AgAlTe2 (I-42d), -0.8% biaxial strain in the (001) plane
functional: rev-vdW-DF2
electron effective mass: 0.10 m_e

Ti2RhCu (P4/mmm)
functional: MACE-MPA-0 (machine-learned potential)
elastic constant C44: 64.21 GPa
Poisson's ratio (Hill average): 0.416

hafnium(IV) telluride (P-3m1, trigonal)
functional: SevenNet-0 (machine-learned potential)
volume: 30.4 Å³/atom

Ge5Si (P2/m, monoclinic)
functional: DFT-LDA
remark: doubtful: it includes the strain energy of another functional's geometry
formation energy: 0.01 eV/atom

LiHgP (F-43m), +1% biaxial strain in the (111) plane
functional: DFT (PBE)
lattice constant a: 6.189 Å
density: 6.682 g/cm³
mean distance to the nearest neighbour: 2.661 Å
shortest distance from Hg to its first shell of neighbours: 2.665 Å
longest distance from Hg to its first shell of neighbours: 2.685 Å
strain normal to the (111) plane: -0.571 %

In2AsP (P-4m2), +2% uniaxial strain along [001]
functional: PET-OMAD-S (machine-learned potential)
remark: without LO-TO splitting
highest zone-center phonon: 295 cm-1

Ba2BiNbO6 (P4/mmm, tetragonal), at p = 12 GPa
functional: DFT (PBE)
lattice constant a: 4.208 Å
lattice constant c: 8.378 Å
density: 7.527 g/cm³
mean distance to the nearest neighbour: 2.213 Å
shortest distance from Nb to its first shell of neighbours: 1.904 Å
longest distance from Nb to its first shell of neighbours: 2.104 Å

Gd3SnC (Pm-3m, cubic)
functional: DFT (PBE)
volume: 24.2 Å³/atom

WMo3S6Se2 (P-6m2), +2.25% uniaxial strain along [11-20], other dimensions held
functional: PBE+D3(BJ)
computed smallest direct gap: 0.678 eV

CoCu3 (P-6m2, hexagonal)
functional: DFT (PBE)
volume: 11.6 Å³/atom

Cs2LiSbCl6 (P4/mmm, tetragonal), P4/mmm site ordering, fraction of unlike pairs = 33%
functional: PBE+D3
computed band gap: 0.45 eV

HfVTe4 (P2/m, monoclinic)
functional: DFT (PBE)
density of states within about 0.2 eV of the Fermi level: 0.534 states/eV per atom
spin polarisation near the Fermi level: 63.31 %
largest spin moment on one atom: 1.519 μB

potassium fluoride (Fm-3m, cubic), with the lattice vectors of TlF
functional: DFT (PBEsol)
mean distance to the nearest neighbour: 2.759 Å
mean distance from the K site to its 6 nearest neighbours: 2.759 Å

Cu2NiSn (Amm2, orthorhombic)
functional: r2SCAN meta-GGA
remark: doubtful: it includes the strain energy of another functional's geometry
formation energy: -0.03 eV/atom
measured: Cu2NiSn (alloy, Fm-3m): formation enthalpy -56.39 kJ/mol (298 K, tin solution drop calorimetry)

Ga5AlSb6 (P3m1, trigonal)
functional: PET-OMAD-S+D3(BJ) (machine-learned potential)
volume: 27.6 Å³/atom

MnFe3Pd2Pt2 (P4mm), -1.2% uniaxial strain along [001]
functional: DFT (PBE)
density of states within about 0.2 eV of the Fermi level: 0.700 states/eV per atom
spin polarisation near the Fermi level: -51.34 %
largest spin moment on one atom: 3.705 μB
energy relative to the unstrained cell: 1.080 meV/atom
uniaxial stress, positive in tension: -1.882 GPa

titanium disulphide (P-3m1, trigonal), uniaxial [1-100] strain of +2.4%
functional: r2SCAN+rVV10
lowest optical phonon at the zone centre (negative if imaginary): 127.5 cm⁻¹

EuGaSn (Cmcm)
functional: PBE+U
magnetic moment: 0.00 μB/atom

TaZrCN (P3m1, trigonal)
functional: DFT-LDA
volume: 11.5 Å³/atom

WCrO4 (Cmmm, orthorhombic)
functional: DFT (PBE)
remark: doubtful: the cell's symmetry or starting geometry may have kept it from a lower structure
density: 7.752 g/cm³
mean distance to the nearest neighbour: 1.957 Å
lattice constant a: 6.565 Å
lattice constant b: 6.796 Å
lattice constant c: 2.879 Å
mean distance from the W site to its 6 nearest neighbours: 1.987 Å

Pb3ZrTi2O9 (P4/mmm)
functional: DFT (PBEsol)
formation energy: -2.38 eV/atom

copper cobalt tin selenide (Fmm2, orthorhombic), +2.25% [100]/[010] shear strain
functional: WC
magnetic moment: 0.00 μB/atom

Co2Ag3 (R-3m)
functional: EAM (force field)
bulk modulus: 143 GPa

Cs3Cl2Br (Immm, orthorhombic), -3.6% [100] uniaxial strain, lateral dimensions fixed
functional: DFT (PBEsol)
remark: doubtful
hole mass (harmonic mean over directions): 1.554 m_e

CaLaAl8 (Cmmm, orthorhombic)
functional: r2SCAN meta-GGA
computed band gap: 0.00 eV

TiVO4 (Cmmm)
functional: PBE+U
magnetic moment: 0.17 μB/atom

Co2PdNi (Cmmm, orthorhombic)
functional: DFT (PBEsol)
density of states within about 0.2 eV of the Fermi level: 1.141 states/eV per atom
mean Fermi velocity: 3.124 10⁵ m/s
spin polarisation near the Fermi level: -74.62 %
largest spin moment on one atom: 1.751 μB
Drude plasma energy (mean over directions): 6.709 eV
resistivity times mean free path, ρλ (mean over directions): 5.955 10⁻¹⁶ Ω m²

NbPCl (P-6m2, hexagonal), at p = 3 GPa
functional: PBE+D3(BJ)
volume: 17.5 Å³/atom

PbGe2Se3 (P-3m1), -0.8% biaxial strain in the (0001) plane
functional: r2SCAN meta-GGA
remark: doubtful: the gap is so narrow that the bands may be crossed or inverted
computed smallest direct gap: 0.171 eV

Fe2PBr (R3m, rhombohedral)
functional: SevenNet-l3i5 (machine-learned potential)
shear modulus (Hill average): 22.13 GPa
Young's modulus (Hill average): 59.32 GPa
elastic constant C11: 145.8 GPa
elastic constant C12: 111.1 GPa
elastic constant C13: 18.51 GPa
elastic constant C33: 64.86 GPa

SnSi3 (P-3m1, trigonal), (10-10) in-plane biaxial strain of -1.5%, no out-of-plane cell relaxation
functional: mBJ
computed band gap: 0.26 eV

Cs2HF (R-3m, rhombohedral), uniaxial [0001] strain of -1.2%
functional: DFT (PBE)
lowest optical phonon at the zone centre (negative if imaginary): 38.60 cm⁻¹